DFT results

[PW91] Co2Ge [Pnma]: density of electronic states g(E) within roughly 0.4 eV on either side of the Fermi level = 1.014 states/eV per atom, electron spin polarization in an energy window around E_F = -18.54 %, largest local spin magnetic moment μ_spin = 0.599 Bohr magnetons
[GGA-PBE] tetragonal Co₈Ta₃Ti [P-4m2], on the lattice of TiMo3Co8: density of electronic states g(E) within roughly 0.4 eV on either side of the Fermi level = 1.343 states/eV per atom, electron spin polarization in an energy window around E_F = -9.17 %, largest local spin magnetic moment μ_spin = 0.291 Bohr magnetons
[GFN1-xTB (tight binding)] trigonal AlB₅N₃P₃ [P3m1]: density of electronic states g(E) within roughly 0.4 eV on either side of the Fermi level = 0.072 states/eV per atom
[GGA-PBE] monoclinic VNbTaN₃ [Pm]: density of electronic states g(E) within roughly 0.4 eV on either side of the Fermi level = 0.146 states/eV per atom
[WC] HfTaMoC3 [C2/c]: density of electronic states g(E) within roughly 0.4 eV on either side of the Fermi level = 0.399 states/eV per atom
[rSCAN] tetragonal NiCoSi₄ [I4₁/amd], +0.8% uniaxial strain along [110]: density of electronic states g(E) within roughly 0.4 eV on either side of the Fermi level = 0.182 states/eV per atom
[GGA-PBE] monoclinic Zr₂Hf₅N₇ [C2/m], at 9 GPa: density of electronic states g(E) within roughly 0.4 eV on either side of the Fermi level = 0.297 states/eV per atom
[GGA-PBEsol] cubic iron chromium sulfide (FeCr₂S₄) [Fd-3m], at 5 GPa: density of electronic states g(E) within roughly 0.4 eV on either side of the Fermi level = 1.022 states/eV per atom, electron spin polarization in an energy window around E_F = -2.02 %, largest local spin magnetic moment μ_spin = 2.472 Bohr magnetons; vs experiment: FeCr2S4 (Fd-3m): ordered moment = 4.2 μB (for Fe, at 4.2 K, by neutron diffraction, on a powder)
[LDA] trigonal Mo₂WNbS₈ [P3m1] (remark: doubtful): density of electronic states g(E) within roughly 0.4 eV on either side of the Fermi level = 0.188 states/eV per atom
[LDA] Hf2Ti3Mo3N8 [Pm]: density of electronic states g(E) within roughly 0.4 eV on either side of the Fermi level = 0.378 states/eV per atom
[GGA-PBE] rhombohedral NiFe₃Na₃O₈ [R-3m] (remark: doubtful): density of electronic states g(E) within roughly 0.4 eV on either side of the Fermi level = 0.526 states/eV per atom, electron spin polarization in an energy window around E_F = -97.59 %, largest local spin magnetic moment μ_spin = 1.178 Bohr magnetons
[GGA-PBEsol] cubic NiCdAg₃Se₄ [P-43m], spins alternating (110) planes: density of electronic states g(E) within roughly 0.4 eV on either side of the Fermi level = 0.755 states/eV per atom, largest local spin magnetic moment μ_spin = 0.505 Bohr magnetons